Calculated properties

MACE-MPA-0 (machine-learned potential) run on CsCrTe2 (R3m) (remark: without LO-TO splitting) finished: top zone-centre optical mode = 199 cm⁻¹
PET-OMAD-S (machine-learned potential) run on MgPb2ZnTe4 (Pmm2) (remark: without LO-TO splitting) finished: top zone-centre optical mode = 233 cm⁻¹
PBEsol run on Ba2CoOsO6 (Fm-3m) (remark: not the ground state; without LO-TO splitting) finished: top zone-centre optical mode = 663 cm⁻¹
PBEsol run on LaVSe4 (I41/a) (remark: without LO-TO splitting) finished: top zone-centre optical mode = 359 cm⁻¹
PBEsol run on SrSi2-type barium disilicide, biaxial ε∥ = +1.5%, (001) plane (remark: without LO-TO splitting) finished: top zone-centre optical mode = 362 cm⁻¹ [lab value: BaSi2 (orthorhombic, Pnma): highest zone-centre phonon = 486 cm⁻¹ (film, Raman microscopy)]
PBEsol run on Sc2OsNi (P4/mmm) (remark: without LO-TO splitting) finished: top zone-centre optical mode = 333 cm⁻¹
PBEsol run on Ca3MnBi2O9 (P-3m1) (remark: without LO-TO splitting) finished: top zone-centre optical mode = 659 cm⁻¹
PET-OMAD-S (machine-learned potential) run on Sr2PtAuIn12 (I4/mmm) (remark: without LO-TO splitting) finished: top zone-centre optical mode = 183 cm⁻¹
MACE-MPA-0 (machine-learned potential) run on Sc3TiAl2O9 (P-3m1) (remark: without LO-TO splitting) finished: top zone-centre optical mode = 913 cm⁻¹
MACE-MPA-0 (machine-learned potential) run on TaAu2 (P6/mmm) (remark: without LO-TO splitting) finished: top zone-centre optical mode = 179 cm⁻¹
PET-OMat-S (machine-learned potential) run on Ag7In2 (P-3m1) (remark: without LO-TO splitting) finished: top zone-centre optical mode = 132 cm⁻¹
MACE-MPA-0 (machine-learned potential) run on Hg2Zn6S7Se (P3m1) (remark: without LO-TO splitting) finished: top zone-centre optical mode = 310 cm⁻¹
PBEsol run on Y3Os2Au (P4/mmm) (remark: without LO-TO splitting) finished: top zone-centre optical mode = 222 cm⁻¹
PBEsol run on Hf2InTe4 (P2/m) (remark: without LO-TO splitting) finished: top zone-centre optical mode = 187 cm⁻¹
PET-MAD-S 1.6 (machine-learned potential) run on GaAl6Sb4As3 (R3m) (remark: without LO-TO splitting) finished: top zone-centre optical mode = 369 cm⁻¹
PET-OMAD-S (machine-learned potential) run on Sn3C4 (C2/m) (remark: without LO-TO splitting) finished: top zone-centre optical mode = 966 cm⁻¹
SevenNet-0 (machine-learned potential) run on AuTaCl6 (R-3) (remark: without LO-TO splitting) finished: top zone-centre optical mode = 359 cm⁻¹
BEEF-vdW run on Au5Bi (P2/m) (remark: without LO-TO splitting) finished: top zone-centre optical mode = 107 cm⁻¹
MACE-MPA-0 (machine-learned potential) run on Sc3AsOS2 (C2/m) (remark: without LO-TO splitting) finished: top zone-centre optical mode = 470 cm⁻¹
r²SCAN run on Lu3InC (Pm-3m) (remark: without LO-TO splitting) finished: top zone-centre optical mode = 402 cm⁻¹
PBEsol run on Na3CaYS4 (P-43m), lattice parameters set to Na3CaYSe4 values (remark: without LO-TO splitting) finished: top zone-centre optical mode = 257 cm⁻¹
rev-vdW-DF2 run on Hf2N2BrI (Pmm2) (remark: without LO-TO splitting) finished: top zone-centre optical mode = 670 cm⁻¹
rVV10 run on monoclinic benzene (C6H6), at 0.5 GPa (remark: without LO-TO splitting) finished: top zone-centre optical mode = 3117 cm⁻¹
r²SCAN run on Ti2MnF9 (P-3m1) (remark: without LO-TO splitting) finished: top zone-centre optical mode = 672 cm⁻¹
MACE-MPA-0 (machine-learned potential) run on Ag2NiCu2Al5 (Cm) (remark: without LO-TO splitting) finished: top zone-centre optical mode = 357 cm⁻¹
rVV10 run on C7H5AtO2 (P21) (remark: without LO-TO splitting) finished: top zone-centre optical mode = 3104 cm⁻¹
PET-OMat-S (machine-learned potential) run on W2Ru5Al (Amm2) (remark: without LO-TO splitting) finished: top zone-centre optical mode = 331 cm⁻¹
r²SCAN run on CsScH2P2O8 (P21/c), +4.5% uniaxial strain along [100], other dimensions held (remark: without LO-TO splitting) finished: top zone-centre optical mode = 3666 cm⁻¹
PBEsol run on TaCoGa2 (Cmcm) (remark: without LO-TO splitting) finished: top zone-centre optical mode = 292 cm⁻¹
EAM (force field) run on Fe9Co2Pd (P4/mmm) (remark: without LO-TO splitting) finished: top zone-centre optical mode = 314 cm⁻¹
PET-OMat-S (machine-learned potential) run on MgAg2SiSe4 (I-42m) (remark: without LO-TO splitting) finished: top zone-centre optical mode = 393 cm⁻¹
EAM (force field) run on Ti4Mo3 (C2/m) (remark: without LO-TO splitting) finished: top zone-centre optical mode = 311 cm⁻¹